Simulation summary

Calculations on Mo3Co3Al2 in R32, rhombohedral (at p = 8 GPa) with r²SCAN yield an a of 6.878 Å, a c-axis length of 7.490 Å, a D_calc of 8.419 g/cc, an average nearest-neighbor distance ⟨d_NN⟩ of 2.398 Å, a shortest Al–X distance (X in the first shell) of 2.524 Å and a distance from aluminum to the furthest atom in its first coordination sphere of 2.994 Å.
Calculations on L12 FePt3 in Pm-3m, cubic (uniaxial [110] strain of -1.5%) with PBEsol+DMFT (remark: not the ground state) yield a theoretical E_g of 0.00 eV.
With GGA-PBEsol, we obtain for GaAsO4 in I-4 a θ_D from the mean sound velocity of 261.0 K.
Calculations on MnNi2O6 in P-31m, trigonal with rVV10 yield a volume per atom of 10.2 A^3/atom.
Calculations on SrLaAgAl in F-43m, cubic (lattice parameters set to SrLaAgSn values) with r²SCAN yield an electronic density of states near the Fermi level (within about 0.2 eV) of 0.736 states/eV per atom, a Fermi-surface average of v_F of 4.005 10⁵ m/s and a polarization-averaged intraband plasma energy of 3.870 eV.
With r2SCAN+D3(BJ), we obtain for InGaSSe2 in Cc, monoclinic (remark: without LO-TO splitting) a maximum zone-center phonon frequency (no LO-TO splitting) of 384 1/cm.
Calculations on KBa2O6I in Fm-3m, cubic with HSE yield a volume per atom of 16.1 A^3/atom.
Calculations on Ti4Si2CN in P-3m1, trigonal with r²SCAN yield a C33 of 361.0 GPa, a C44 of 159.3 GPa, a ν_H of 0.215, a longitudinal wave speed c_L in a polycrystal of 8.838 km s⁻¹, a transverse wave speed c_T in a polycrystalline solid of 5.326 km s⁻¹ and a θ_D from the mean sound velocity of 754.5 K.
With GGA-PBEsol, we obtain for VS in Pnma (+1% biaxial strain in the (001) plane, other dimensions held) (remark: without LO-TO splitting) a maximum zone-center phonon frequency (no LO-TO splitting) of 400 1/cm.
Measurements on BaBiBS4 (C2/m) find a band gap of 2.34 eV (experimental value quoted from Geng et al.). Calculations on BaBiBS4 in C2/m with DFT-LDA yield a theoretical E_g of 1.88 eV.
Calculations on Ba4O3 in P-43m, cubic with AM05 yield a volume per atom of 30.4 A^3/atom.
With HSE, we obtain for Au3Zn2Al in Cmmm (at 5 GPa) a theoretical E_g of 0.00 eV.